Formula & Symmetry & System & experiment & Theory & Remark & Result \\
\hline
tetragonal VO2 & I4/m & - & VO2 (phase not stated): band gap = 0.6 eV (approximate value) & LAK & - & theoretical band gap Eg 0.00 eV \\
BiSb3Te6 & - & two-dimensional structure & - & HSE06@PBE & - & theoretical band gap Eg 1.09 eV \\
orthorhombic BaSrTi2O6 & Amm2 & -1.5% [001] uniaxial strain & - & PBEsol & - & strain energy 2.083 meV atom⁻¹; tension-positive uniaxial stress -3.444 GPa \\
Na2AgI3 & P-3m1 & - & - & LDA & - & frequency of the lowest Γ-point optical mode (negative values denote imaginary frequencies) 44.97 1/cm \\
monoclinic Zr3SiO8 & P2/m & - & - & GW (G0W0@PBE) & - & theoretical minimum direct band gap 4.340 eV \\
cubic CaB6 & Pm-3m & lattice parameters set to LaB6 values & unstrained CaB6 (Pm-3m): highest zone-centre phonon = 1291 cm⁻¹ (13 K, Raman scattering) & PBEsol+SOC & doubtful: differences from other cells or methods may come from unequal k-meshes, smearings or other settings; without LO-TO splitting & ω_max(Γ) 1275 1/cm \\
GaAlSb2 & P3m1 & - & - & GW (G0W0@PBE) & - & theoretical minimum direct band gap 0.739 eV \\
trigonal NbTiAlC & P3m1 & - & - & PBEsol & - & density of states within about 0.4 eV of the Fermi energy 0.363 states/eV per atom; energy relative to the ordered P-3m1 structure -9.555 meV atom⁻¹ \\